compound & space group & system & functional & remark & result & measured \\
\hline
In$_{2}$ScYN$_{4}$ & Pmmm, no. 47 & +3% uniaxial strain along [001] & PET-MAD-S 1.6 (machine-learned potential) & - & average volume per atom 13.1 Å³/atom & - \\
Cu$_{5}$Mo & R-3c, no. 167 & - & r²SCAN & - & average volume per atom 12.3 Å³/atom & - \\
Ti$_{2}$CN & Pmm2, no. 25 & - & GFN1-xTB (tight binding) & - & average volume per atom 9.5 Å³/atom & - \\
Bi$_{2}$NiPd & P-3m1, no. 164 & - & MACE-MPA-0 (machine-learned potential) & - & formation energy -0.18 eV atom⁻¹ & - \\
TiZrPb$_{2}$O$_{6}$ & P4/mmm, no. 123 & - & MACE-MPA-0 (machine-learned potential) & without LO-TO splitting & highest Γ-point phonon frequency 749 cm⁻¹ & - \\
In$_{2}$Sb$_{2}$S$_{3}$Te$_{2}$Se & - & sheet & GGA-PBEsol & doubtful & CBM depth below vacuum 4.12 eV & - \\
Sn2HfSiO8 & Cmm2 & - & MACE-MPA-0 (machine-learned potential) & without LO-TO splitting & highest Γ-point phonon frequency 789 cm⁻¹ & - \\
PbSe & P6$_{3}$/mmc, no. 194 & - & GGA-PBE & - & average volume per atom 36.8 Å³/atom & PbSe (Fm-3m): volume = 28.45 Å³/atom (120 K, diffraction) \\
NiWSi$_{4}$ & C2/m, no. 12 & - & MS2 & - & average volume per atom 14.1 Å³/atom & - \\
brookite TiO2 & Pbca & -0.5% biaxial strain in the (001) plane & RPBE & - & m$_{e}$* 1.49 m0 & unstrained TiO2 (anatase, I41/amd): electron mass = 1 m_e (single crystal) \\
Ge$_{2}$NF & Aem2, no. 39 & - & rev-vdW-DF2 & doubtful & orientationally averaged effective hole mass (harmonic average) 0.651 m0 & - \\
β-CuCl & - & - & HSE & - & calculated electronic band gap 2.37 eV & CuCl (γ): band gap = 3.4 eV (direct) \\
InScO3 & P3m1 & - & LAK & - & elastic constant C$_{11}$ 266.0 GPa; elastic constant C$_{12}$ 172.2 GPa; elastic constant C$_{13}$ 95.82 GPa; elastic constant C$_{33}$ 178.5 GPa; elastic constant C$_{44}$ 44.82 GPa & - \\
CdPbSe$_{2}$ & P3m1, no. 156 & - & HSE & - & calculated minimum direct band gap 2.309 eV & - \\
TaTiPb$_{2}$O$_{6}$ & P4/mmm, no. 123 & -0.5% uniaxial strain along [100] & TPSS & doubtful & largest single-site spin moment (m$_{max}$) 0.440 μB & - \\
W3MoGeSi7 & Pm & -2% biaxial strain in the (010) plane & PET-OMat-S (machine-learned potential) & - & average volume per atom 13.4 Å³/atom & - \\
Co$_{2}$CaO$_{4}$ & Fd-3m, no. 227 & - & r²SCAN & - & crystallographic density D$_{x}$ 4.913 g/cm³; mean nearest-neighbour distance 1.971 Å; a-axis lattice constant 8.435 Å; minimum nearest-neighbour distance for Co 1.942 Å & - \\
BiCu$_{3}$PAs$_{2}$ & P-6m2, no. 187 & - & r²SCAN & - & formation energy 0.55 eV atom⁻¹ & - \\
GaSi2 & P-3m1 & - & r²SCAN & doubtful & density of states N(E) averaged over approximately E$_{F}$ ± 0.2 eV 0.355 states/eV per atom & - \\
Pd$_{2}$LaAs$_{2}$ & I4/mmm, no. 139 & +2% biaxial strain in the (001) plane & GGA-PBE & without LO-TO splitting & highest Γ-point phonon frequency 227 cm⁻¹ & - \\
As$_{2}$Se$_{3}$ & - & sheet, -1.6% uniaxial strain along a shortest lattice vector & LDA & - & E$_{vac}$ − E$_{VBM}$ 5.35 eV & - \\
Bi5Sb3 & R3m & - & r²SCAN+rVV10 & - & Voigt–Reuss–Hill shear modulus 20.16 GPa; Hill Young's modulus E$_{H}$ 51.30 GPa; elastic constant C$_{11}$ 86.43 GPa; elastic constant C$_{12}$ 28.72 GPa; elastic constant C$_{13}$ 24.10 GPa; elastic constant C$_{33}$ 39.02 GPa & - \\
MnBaGe & P4/nmm, no. 129 & -2.4% biaxial strain in the (001) plane, other dimensions held & vdW-DF-cx & - & net magnetic moment μ 0.00 Bohr magnetons per atom & - \\
TaNbN$_{2}$ & P-6m2, no. 187 & -1% biaxial strain in the (0001) plane & GGA-PBE & - & lattice strain Δd/d$_{0}$ of the (0001) planes 0.544 % & - \\
AgNaB$_{2}$Te$_{4}$ & I422, no. 97 & - & PET-OMat-S (machine-learned potential) & - & average volume per atom 24.0 Å³/atom & - \\
BiSbS$_{4}$ & P-6m2, no. 187 & - & GGA-PBEsol & - & calculated electronic band gap 0.00 eV & - \\
Ga$_{2}$InN$_{3}$ & C222$_{1}$, no. 20 & - & GGA-PBEsol & - & total-energy difference E − E(ordered I-4m2) -9.173 meV atom⁻¹ & - \\
Ru$_{3}$PtGeSi$_{3}$ & Pm, no. 6 & - & r²SCAN+rVV10 & - & average volume per atom 14.0 Å³/atom & - \\
rock-salt AgBr & Fm-3m, no. 225 & -1% biaxial strain in the (111) plane & AM05 & - & energy relative to the unstrained structure 0.234 meV atom⁻¹; mean biaxial stress (tension positive) -0.188 GPa & - \\
MgCdTe$_{2}$ & P3m1, no. 156 & - & GGA-PBE & - & average volume per atom 35.1 Å³/atom & - \\
WIrO6 & P4/mmm & - & r²SCAN & - & density of states N(E) averaged over approximately E$_{F}$ ± 0.2 eV 0.387 states/eV per atom & - \\
wurtzite InN & - & +1% biaxial strain in the (11-20) plane & GGA-PBEsol & - & average volume per atom 15.7 Å³/atom & unstrained InN (P63mc): volume = 15.39 Å³/atom (diffraction) \\